PtCuAl2 (P4/mmm) was studied in SevenNet-0 (machine-learned potential), where its lowest Γ-point phonon frequency excluding acoustic modes (imaginary reported as negative) equals 66.93 cm⁻¹.
Within LDA, CuAu-ordered Ga0.5Al0.5N (P-4m2) (remark: doubtful: it includes the strain energy of another functional's geometry) is found to have a total-energy difference E − E(ordered R3m) of -5.533 meV/atom.
Within r²SCAN+D4, sulfur (S) (P3_121) (under biaxial strain of +0.75% in the (0001) plane) is found to have a V/N of 25.6 A^3/atom. Measurements on unstrained S (Fddd) find a volume of 25.76 Å³/atom (298 K, diffraction).
Within r2SCAN, Na4ZnPAs (R3m) is found to have an average electron effective mass of 0.21 m0.
Within PBEsol, monoclinic scandium oxide (under uniaxial strain of +1.5% in the [001] direction) is found to have a longest O–X distance (X = first-shell neighbor) of 2.529 angstrom and a mean transverse normal strain of -0.375 %.
PbGeF8 (C2/m) was studied in PBE+D3(BJ), where its incompressibility equals 34 GPa.
Within PBE, PZT 50/50 (Pb2ZrTiO6) (Amm2) is found to have a directionally averaged hole effective mass (harmonic mean) of 0.569 m0.
ordered InP0.2As0.8 (I-4) (under biaxial strain of -1% in the (001) plane) was studied in GFN1-xTB (tight binding), where its lowest Γ-point phonon frequency excluding acoustic modes (imaginary reported as negative) equals 38.55 cm⁻¹.
ordered Hf0.25Ti0.75O2 (Cmmm) (under biaxial strain of -0.75% in the (010) plane) was studied in PBEsol, where its directionally averaged hole effective mass (harmonic mean) equals 2.508 m0, its strain-induced change in total energy equals 2.662 meV/atom and its average in-plane stress (tensile positive) equals -4.877 GPa.
Within PBEsol, Co4HfZrSi4 (Cmmm) (-1.5% biaxial strain in the (001) plane) is found to have a strain-induced change in total energy of 8.281 meV/atom and an average in-plane stress (tensile positive) of -6.806 GPa.
Within LDA, hexagonal diamond (carbon) (+2% biaxial (0001) strain at constant perpendicular cell length) is found to have a calculated minimum direct energy gap of 4.641 eV. In experiments on unstrained C (diamond, Fd-3m), the smallest direct gap is 7.35 eV.
Within GFN1-xTB (tight binding), In5P2As2Sb (Imm2) is found to have a V/N of 28.6 A^3/atom.